Calculations on cubic CMn3Sn (Pm-3m) (-2% biaxial strain in the (001) plane) with PBEsol yield a total magnetic moment per atom of 0.62 μ_B/atom. As measured, unstrained CMn3Sn (cubic antiperovskite, Pm-3m) has a saturation moment per atom of 0.234 μB (powder, 5 K, SQUID magnetization).
Calculations on monoclinic Fe3Mn (C2/m) (+1% biaxial strain in the (001) plane) with MEAM (force field) yield a strain-induced change in total energy of 1.125 meV per atom and a mean in-plane stress (negative in compression) of 1.454 GPa.
With SCAN, we obtain for orthorhombic O5ReSn (Amm2) (remark: doubtful: it includes the strain energy of another functional's geometry) a ΔEf of -1.50 eV per atom.
Calculations on monoclinic MnPb2Si2Ta (C2/m) with PBE yield a DOS within ~0.2 eV of EF of 0.583 states/eV per atom, a degree of spin polarisation around EF of -26.69 % and a largest single-site spin moment (m_max) of 3.478 Bohr magnetons.
Calculations on AlAsO4 (P3121) (-1.6% uniaxial strain along [0001]) with HSE06@PBE yield a theoretical energy gap of 5.69 eV.
With LDA, we obtain for TlGa2As3 (I-4m2) a volume per atom of 24.5 Å³ per atom.
Calculations on trigonal Se3Te5W4 (P3m1) with r2SCAN+rVV10 yield a theoretical lowest direct bandgap of 0.933 eV.
With RPBE, we obtain for monoclinic BaSb6Zr (C2/m) (+2.4% biaxial strain in the (001) plane, other dimensions held) (remark: doubtful) a DOS within ~0.2 eV of EF of 0.239 states/eV per atom.
Calculations on cubic Mn3NZn (Pm-3m) with SCAN (remark: not the ground state) yield a DOS within ~0.2 eV of EF of 0.354 states/eV per atom, a degree of spin polarisation around EF of -52.19 % and a largest single-site spin moment (m_max) of 3.424 Bohr magnetons. In the lab, it shows an ordered moment of 1 μB (cubic, for Mn, 4.2 K, Mn II site).
Calculations on trigonal Rh3Ru7 (P3m1) with PBE (remark: doubtful: it includes the strain energy of another functional's geometry) yield a ΔEf of 0.02 eV per atom.
With HSE06@PBE, we obtain for monoclinic GeO8Si3 (P2/m) a theoretical lowest direct bandgap of 5.516 eV.
Calculations on cubic Cl3CsPb (Pm-3m) (on the lattice of CsPbBr3) with HSE06@PBE yield a theoretical energy gap of 3.36 eV.